Calculated properties

* Hf2TiC3 [I4/mmm], N substituting for C (next to 5 Hf and 1 Ti), 1 in 15: PET-MAD-S 1.6 (machine-learned potential) substitution energy -2.4 eV
* ordered GaP$_{0.75}$As$_{0.125}$Sb$_{0.125}$ [Cm, No. 8]: GGA-PBE mean distance from Ga to its 4 nearest neighbours 2.436 Å
* ordered In$_{0.5}$Ga$_{0.5}$N [R$\bar{3}$m, No. 166], (010) face, 6.4 Å film: MACE-MPA-0 (machine-learned potential) surface energy 1.1 J/m²
* Y$_{2}$PN [P4/mmm, No. 123]: WC elastic Debye temperature 503.6 K
* MgBe2As2 [P-3m1], (11-20) surface, 11.3 Å film: HSE06@PBE calculated band gap 1.4 eV
* Zn, (10$\bar{1}$0)-cut slab, about 12 Å thick, with Ag for the outermost Zn: DFT-LDA work function 5.2 eV
* ordered Sn$_{0.5}$Si$_{0.5}$O$_{2}$ [C222$_{1}$, No. 20], (110) face, 10.2 Å film: GGA-PBE electron affinity 6.1 eV
* β-Ge3N4 [P63/m], Bi substituting for Ge, 1 in 12: DFT-LDA (remark: doubtful) net spin moment of the cell 0.455 μB, largest spin moment on one atom 0.077 μB
* InCu$_{3}$O$_{2}$ (indium copper oxide) [R$\bar{3}$m, No. 166], manganese substitutional on indium, 1 in 4: PW91 (remark: doubtful) density of states within about 0.4 eV of the Fermi level 0.187 states/eV per atom, spin polarisation near the Fermi level -54.55 %
* stannite Cu$_{2}$ZnSnSe$_{4}$, bismuth substitutional on tin, 1 in 4: PET-OMat-S (machine-learned potential) substitution energy 0.8 eV
* Mg4ZnO5 [I4/mmm]: MACE-MPA-0+D3(BJ) (machine-learned potential) lowest optical phonon at the zone centre (negative if imaginary) 126.6 cm⁻¹
* TiRuTe (titanium ruthenium telluride) [F$\bar{4}$3m, No. 216], (110) face, 6.4 Å film: r²SCAN mean distance to the nearest neighbour 2.544 Å, distance between the film's outermost nuclei 4.812 Å, shortest distance between two atoms 2.394 Å
* alpha-SnO: DFT-LDA (remark: doubtful: it includes the strain energy of another functional's geometry) energy of formation -1.6 eV per atom [experiment: formation enthalpy = -286 kJ/mol (298 K)]
* fcc Cu, (001) face, 5.4 Å film: GGA-PBEsol (remark: doubtful) density of states within about 0.2 eV of the Fermi level 0.361 states/eV per atom
* YSc5N6 [P2/m]: DFT-LDA (remark: doubtful: it includes the strain energy of another functional's geometry) energy of formation -2.3 eV per atom
* gray As: PBEsol+D3(BJ) volume 20 Å³ per atom [experiment: volume = 21.53 Å³/atom (diffraction)]
* ordered Cd$_{0.25}$Hg$_{0.5}$Zn$_{0.25}$S$_{0.5}$Se$_{0.5}$ [Pmm2, No. 25]: PET-OMAD-S (machine-learned potential) energy of mixing from Cd3ZnS2Se2 and Hg3ZnS2Se2 in the Pmm2 structure 1.678 meV/atom
* BN [Fmm2, No. 42], nanosheet, 4 layers: rev-vdW-DF2 electron affinity 2.2 eV [experiment: BN (cubic, F-43m): electron affinity = -0.3 eV]
* NaNbS$_{2}$ (sodium niobium sulfide) [P6$_{3}$/mmc, No. 194]: GGA-PBE calculated smallest direct gap 1.365 eV
* CrFeTe$_{2}$ (chromium iron telluride) [Imm2, No. 44]: GGA-PBE density of states within about 0.2 eV of the Fermi level 0.823 states/eV per atom, spin polarisation near the Fermi level -29.02 %, largest spin moment on one atom 3.082 μB
* Zr$_{2}$AlN$_{3}$ (zirconium aluminum nitride) [I4/mmm, No. 139], (001) face, 20.0 Å film: revPBE density of states within about 0.2 eV of the Fermi level 0.268 states/eV per atom
* La-Bi compound La$_{2}$Bi [I4/mmm, No. 139], hafnium substitutional on lanthanum (5-fold site), 1 in 20: GGA-PBE substitution energy 2.2 eV
* ordered Hf$_{0.5}$Zr$_{0.5}$Se$_{2}$ [P2/c, No. 13], nanosheet, 2 layers: HSE06@PBE calculated band gap 1.3 eV
* Fe-Co compound FeCo$_{3}$, (001)-cut slab, about 8 Å thick ({111} on the underlying cubic axes), with Mn for the outermost Fe: vdW-DF-cx net moment 1.8 μB per atom
* Zn4S3Se [P3m1], (11-20) surface, 7.7 Å film: HSE electron affinity 3.1 eV
* HfSn$_{2}$Se$_{6}$ (hafnium tin selenide) [C2/m, No. 12]: PBE+D3(BJ) volume 25 Å³ per atom
* VPtSi (vanadium platinum silicide) [F$\bar{4}$3m, No. 216], (110) face, 4.1 Å film: GGA-PBEsol work function 4.6 eV
* GaCl$_{2}$ (gallium chloride) [Pnna, No. 52]: PET-MAD-S 1.6 (machine-learned potential) volume 28 Å³ per atom [experiment: volume = 27.92 Å³/atom (diffraction)]
* CaV2O6 [C2/m], (110) surface, 6.8 Å film: GGA-PBE (remark: doubtful: it includes the strain energy of another functional's geometry) surface energy 0.4 J/m²
* ordered In$_{0.6}$Al$_{0.4}$As$_{0.8}$Sb$_{0.1}$P$_{0.1}$ [P1, No. 1]: PET-MAD-S 1.6 (machine-learned potential) volume 26 Å³ per atom
* Ag$_{6}$AsPO$_{8}$ [P23, No. 195]: TPSS (remark: doubtful: it includes the strain energy of another functional's geometry) energy of formation -0.8 eV per atom
* MoSSe, nanosheet, under +1% of biaxial strain in its plane: HSE calculated widest gap near the Fermi level 2.127 eV, calculated gap between filled and empty levels 2.127 eV